DFT results

SbF3 in Ama2 was studied in revPBE, where its formation energy equals -2.25 eV/atom. Experimentally, SbF3 (Ama2) has a formation enthalpy of -915.5 kJ/mol (orthorhombic, 298 K).

RbFeMo2O8 (rubidium iron molybdenum oxide) in P-3m1 was studied in vdW-DF2, where its lattice constant a equals 5.817 Å and its lattice constant c equals 7.586 Å. In experiments on it, a = 5.69, c = 7.48 Å.

ZrB12 (zirconium boride) in Fm-3m was studied in BLYP, where its isotropic shear modulus equals 202 GPa, its isotropic Young's modulus equals 465 GPa, its isotropic Poisson's ratio equals 0.149, its elastic constant C11 equals 426 GPa, its elastic constant C12 equals 118 GPa and its elastic constant C13 equals 118 GPa. In the lab, ZrB12 (Fm-3m) shows a C11 of 443 GPa (low-temperature measurement) and a C12 of 129 GPa (low-temperature measurement).

Within PBE0, hcp Cd in P63/mmc is found to have an elastic constant C33 of 54.1 GPa, an elastic constant C44 of 30.5 GPa and an elastic constant C66 of 45.8 GPa. As measured, Cd (P63/mmc) has a C33 of 50.85 GPa (hexagonal, single crystal, 300 K), a C44 of 18.5 GPa (hcp, single crystal) and a C66 of 36.5 GPa (hexagonal, single crystal).

Within revPBE, AlGdO3 perovskite in Pnma is found to have a bulk modulus of 174 GPa. In experiments on it, the bulk modulus is 203 GPa.

Within optB86b-vdW, SnCs2I6 double perovskite (remark: without LO-TO splitting) is found to have a highest zone-center phonon frequency of 154 cm-1.

Within HSE06+D3, chalcopyrite InCuTe2 is found to have a bulk modulus of 55 GPa. Experimentally, it has a bulk modulus of 45.4 GPa.

Within BLYP, NdTe2 in P4/nmm is found to have a volume of 33.4 Å³/atom. As measured, NdTe2 (P4/nmm) has a volume of 29.30 Å³/atom (diffraction).

Fe2P-type Pt2Ge was studied in rVV10, where its lattice constant a equals 6.907 Å and its lattice constant c equals 3.578 Å. In the lab, it shows a = 6.67, c = 3.52 Å (C22).

akimotoite (MgSiO3) was studied in BLYP, where its volume equals 9.2 Å³/atom. Measurements on it find a volume of 8.75 Å³/atom (diffraction).

wolframite-type WFeO4 was studied in DFT-PBE, where its spin moment of Fe equals 3.32 μB. In the lab, WFeO4 (P2/c) shows an ordered moment of 4.75 μB (for Fe, at 30 K, by neutron diffraction, on a powder).

Mg3Sb2 (magnesium antimonide) in P-3m1 was studied in SCAN, where its formation energy equals -0.42 eV/atom. Experimentally, it has a formation enthalpy of -71.7 kcal/mol (298 K).

Ca4GdO10B3 in Cm was studied in AM05, where its lattice constant a equals 8.070 Å, its lattice constant b equals 15.993 Å, its lattice constant c equals 3.544 Å and its cell angle β equals 101.28 degrees. Experimentally, Ca4GdO10B3 (Cm) has a = 8.105, b = 16.032, c = 3.56 Å (295 K, powder XRD, on the paper's own axes).

pyrite-type OsS2 in Pa-3 was studied in DFT-r2SCAN, where its lattice constant a equals 5.638 Å. Experiment gives it a = 5.62 Å.

Within DFT-r2SCAN, Ag2GeS3 in Cmc21 is found to have a formation energy of -0.30 eV/atom. As measured, it has a formation enthalpy of -0.342 eV/atom (298 K, EMF).

Within DFT-PBE, hexagonal Laves phase Fe2Nb is found to have a net magnetic moment of 0.31 μB/atom.